DFT results

When CoCuAl2 [I4/mmm] is calculated with PET-OMat-S (machine-learned potential), the bulk elastic modulus is 144 GPa.
When thortveitite-type In2Ge2O7 [C2/m] (-3.6% biaxial strain in the (100) plane) is calculated with TM (remark: doubtful: the cell may not be fully relaxed), the cell volume per atom is 13 Å³/atom. In experiments on unstrained In2Ge2O7 (C2/m), the volume is 12.73 Å³/atom (300 K, diffraction).
When Ti5Pd2 [I4/mmm] is calculated with r2SCAN, the E_f is -0.3 eV atom⁻¹.
We ran PBEsol on Zr8Co2N [C2/m] (+2.4% uniaxial strain along [010]) and found that its cell volume per atom is 18 Å³/atom.
When V6C3O [R3] is calculated with PBEsol, the E_f is -0.8 eV atom⁻¹.
When NiGaSi2O6 [R3] (R3 order with 100% unlike pairs) is calculated with PBEsol, the density of states within about 0.4 eV of the Fermi energy is 0.294 states/eV per atom, the spin polarisation of the electronic states near the Fermi level is -93.13 % and the largest local spin magnetic moment μ_spin is 1.000 Bohr magnetons.
When NaTiSe2 [C2/c] is calculated with HSE06, the net magnetic moment μ is 0.2 μB per atom.
When CSe2 [R-3c] is calculated with vdW-DF-C09 (remark: doubtful: it includes the strain energy of another functional's geometry), the E_f is 0.9 eV atom⁻¹.